DFT results

Al16P8I13Br11 [P1] | r2SCAN | bulk modulus B: 17 GPa
CsPd2Rh2O8 [P42/m] | r2SCAN | bulk modulus B: 151 GPa
Zn2Sn5P8 [P-42m] | r2SCAN | bulk modulus B: 57 GPa
AgMg6ScS8 [Fm-3m] | r2SCAN | bulk modulus B: 80 GPa
Pd6Ge2Bi [P-62c] | r²SCAN+rVV10 | bulk modulus B: 152 GPa
Sn5In12Te12 [I-43m] | PBEsol | bulk modulus B: 26 GPa
BiAl2Sb [I-42d] | r²SCAN+rVV10 | bulk modulus B: 52 GPa
Zn4CuNdSr3Na2Si5 [R3m] | r²SCAN+rVV10 | bulk modulus B: 44 GPa
CsK2Ag2H4I4F5 [P-42m] | r2SCAN | bulk modulus B: 17 GPa
Sn3In2Mg3As8 [P-42m] | r²SCAN+rVV10 | bulk modulus B: 56 GPa
AgSr2Li3Te4 [P-3m1] | r²SCAN+rVV10 | bulk modulus B: 35 GPa
TiCrO3 [P-1] | r²SCAN+U | bulk modulus B: 215 GPa
SiTeSe [Cc] | r²SCAN+rVV10 | bulk modulus B: 23 GPa
TaRhNiTe2 [Pnma] | r2SCAN | bulk modulus B: 37 GPa
PSeBr [P21/c] | r²SCAN+rVV10 | bulk modulus B: 11 GPa
Ta4WC4 [I4/m] | r2SCAN | bulk modulus B: 307 GPa
Al2Fe3Si3 [P-1] | r²SCAN+rVV10 | bulk modulus B: 190 GPa [expt.: bulk modulus 152 GPa (polycrystal, 98% dense, ultrasonic sound velocities)]
Co2Zn [P43212] | r2SCAN | bulk modulus B: 161 GPa
Mn3O8Te2 [C2] | r²SCAN+U+rVV10 | bulk modulus B: 57 GPa
LiCuO2 [P21/m] | r²SCAN+U | bulk modulus B: 83 GPa
GaCrO3 [R32] | r²SCAN+U | bulk modulus B: 236 GPa
IrBaSi [Cmce] | PBEsol | bulk modulus B: 78 GPa
Li2La5Y3Si6O26 [P3] | r2SCAN | bulk modulus B: 101 GPa
TaTi2O2N [Amm2] | PBEsol | bulk modulus B: 253 GPa